[r2SCAN meta-GGA] amorphous In10S71Se19: static dielectric constant = 7.787
[r2SCAN meta-GGA] MoPt2Ge2Si (space group No. 26): field gradient's asymmetry (Si) = 0.14
[r²SCAN + SOC] Fe3Ir2 (space group C2/m): orbital moments (spins along [0.42 0 1], Ir) = 0.028 μB, orbital moments (spins along b, Ir) = 0.005 μB
[r2SCAN meta-GGA] La6RhIr2Pt (space group No. 146): field gradient Vzz (Pt) = -10.3 ×10²¹ V/m², field gradient's asymmetry (Pt) = 0.00
[r2SCAN meta-GGA] Sc3Pt2Au3 (space group No. 189): field gradient Vzz (Au) = 30.4 ×10²¹ V/m², field gradient's asymmetry (Au) = 0.06, quadrupole coupling size (Au) = 402 MHz, highest NQR line (Au) = 201 MHz
[r2SCAN meta-GGA] Sr2IrIn3 (space group No. 194): field gradient Vzz (Ir) = -3.70 ×10²¹ V/m², field gradient's asymmetry (Ir) = 0.00
[G₀W₀@HSE06] BaV2O5(SeO3) (space group Pnma), on the r2SCAN structure: theoretical least direct gap = 3.84 eV; vs experiment: band gap 2.13 eV (powder, UV-vis diffuse reflectance)
[r2SCAN meta-GGA] Zn3Se2S (space group No. 9): rms displacement at 298 K (S, a) = 0.092 Å, rms displacement at 298 K (S, b) = 0.092 Å, rms displacement at 298 K (S, c) = 0.092 Å
[G0W0 and the Bethe-Salpeter equation, for the lowest exciton, which may be dark or indirect] Cs2AgInCl6 double perovskite (space group Fm-3m), on the r2SCAN+rVV10 structure: theoretical optical gap = 3.05 eV
[r²SCAN + SOC] Cs2CrSe2S (space group No. 15): magnetic anisotropy constant = 0.14 MJ/m³, magnetic anisotropy energy = 0.18 meV per magnetic atom
[HSE06 with a spin-orbit shift] BiTeCl/WSe2 heterobilayer (remark: unreliable, as it has next to no gap): theoretical lower sheet's gap = 1.720 eV, theoretical upper sheet's gap = 1.337 eV
[r2SCAN meta-GGA] TaFeRhPt (space group No. 47): field gradient Vzz (Ta) = 1.39 ×10²¹ V/m², field gradient's asymmetry (Ta) = 0.40, quadrupole coupling size (Ta) = 107 MHz, highest NQR line (Ta) = 22.5 MHz
[r2SCAN meta-GGA] LaAuZnAl2 (space group No. 119): field gradient Vzz (Au) = -11.3 ×10²¹ V/m², field gradient's asymmetry (Au) = 0.00
[r²SCAN+rVV10] Rb4AuO (space group Cmcm), 197Au Mössbauer spectrum: quadrupole splitting (Au) = 0.28 mm/s, field gradient Vzz (Au) = 2.33 ×10²¹ V/m², field gradient's asymmetry (Au) = 0.95
[HSE06 + SOC] Ag4P2S7 (space group C2/c), electrons: Seebeck coefficient at 300 K (doping 1e+21 per cm³) = -38 μV/K
[r²SCAN+rVV10] Ba6ZnN2 (space group C2/m): quadrupole coupling size (N) = 0.624 MHz, highest NQR line (N) = 0.586 MHz
[r²SCAN shifted to the HSE06 gap] Sr3CdIrO6 (space group No. 167): refractive index at 589 nm = 1.04
[r2SCAN meta-GGA] CuMgO2 (space group No. 141): rms displacement along one axis at 0 K (Cu) = 0.040 Å, rms displacement along one axis at 0 K (Mg) = 0.048 Å, rms displacement along one axis at 0 K (O) = 0.055 Å
[r2SCAN meta-GGA] MgS (space group No. 186): hole Frohlich coupling = 2.46, hole polaron binding = 137 meV
[HSE06 + SOC] KNbS2 (space group No. 194): undoped Seebeck coefficient (a, 600 K) = -196 μV/K, undoped Seebeck coefficient (c, 600 K) = 373 μV/K
[r2SCAN meta-GGA] LaIrCu4 (space group Cmmm): field gradient Vzz (Ir) = -29.0 ×10²¹ V/m², field gradient's asymmetry (Ir) = 0.85
[r2SCAN meta-GGA] Zr2Rh4Pt2B (space group I4/mmm): field gradient Vzz (Pt) = -8.45 ×10²¹ V/m², field gradient's asymmetry (Pt) = 0.00, field gradient Vzz (B) = 0.15 ×10²¹ V/m², quadrupole coupling size (B) = 0.148 MHz, highest NQR line (B) = 0.074 MHz
[r2SCAN meta-GGA] CrRuIr2 (space group No. 123), 193Ir Mössbauer spectrum: quadrupole splitting (Ir) = -0.77 mm/s, field gradient Vzz (Ir) = -4.76 ×10²¹ V/m², field gradient's asymmetry (Ir) = 0.55
[r2SCAN meta-GGA] Rb2KHg3F12 (space group No. 2): mean Bader charge (Rb) = 0.94 e, mean Bader charge (K) = 0.91 e, mean Bader charge (Hg) = 1.59 e, mean Bader charge (F) = -0.63 e
[r²SCAN with HSE06 band edges] Sr2CaBN3 (space group P4/mmm), O on N's site, site 1a at 0 0 0, in the growth that favours it most (remark: further charges may be stable): formation energy with Fermi level in mid gap = -0.11 eV
[r²SCAN with HSE06 band edges] WO3 (space group Pbcn), Nb on W's site, in the growth that favours it most: formation energy with Fermi level in mid gap = 1.23 eV
[r2SCAN meta-GGA] Pd3AuB (space group C2/m), 197Au Mössbauer spectrum: quadrupole splitting (Au) = 0.77 mm/s, field gradient Vzz (Au) = 7.23 ×10²¹ V/m², field gradient's asymmetry (Au) = 0.00
[HSE06 + SOC] Bi4Te3S3 (space group No. 160): undoped Seebeck coefficient (300 K) = 11 μV/K, undoped Seebeck coefficient (600 K) = 0 μV/K, undoped Seebeck coefficient (900 K) = -17 μV/K
[r²SCAN+rVV10] Cs8Au3HBr4 (space group No. 166), 197Au Mössbauer spectrum: quadrupole splitting (Au) = -0.10 mm/s, field gradient Vzz (Au) = -0.83 ×10²¹ V/m², field gradient's asymmetry (Au) = 0.88
[r2SCAN meta-GGA] Mo2IrB2 (space group No. 58), 193Ir Mössbauer spectrum: quadrupole splitting (Ir) = -0.64 mm/s, field gradient Vzz (Ir) = -4.11 ×10²¹ V/m², field gradient's asymmetry (Ir) = 0.07
[r²SCAN+rVV10] Ga2AlAsTe3 (space group No. 8): rms displacement at 298 K (Ga, a) = 0.106 Å, rms displacement at 298 K (Ga, b) = 0.110 Å, rms displacement at 298 K (Ga, c) = 0.111 Å, rms displacement at 298 K (Al, a) = 0.105 Å, rms displacement at 298 K (Al, b) = 0.108 Å, rms displacement at 298 K (Al, c) = 0.102 Å
[GW (G₀W₀@HSE06)] Cu2In2SeS3 (space group No. 5): theoretical least direct gap = 1.35 eV, theoretical band gap with spin-orbit coupling = 1.35 eV, theoretical least direct gap with spin-orbit coupling = 1.35 eV; vs experiment: CuInS1.5Se0.5 (alloy, I-42d): band gap 1.3 eV (film, spray pyrolysis)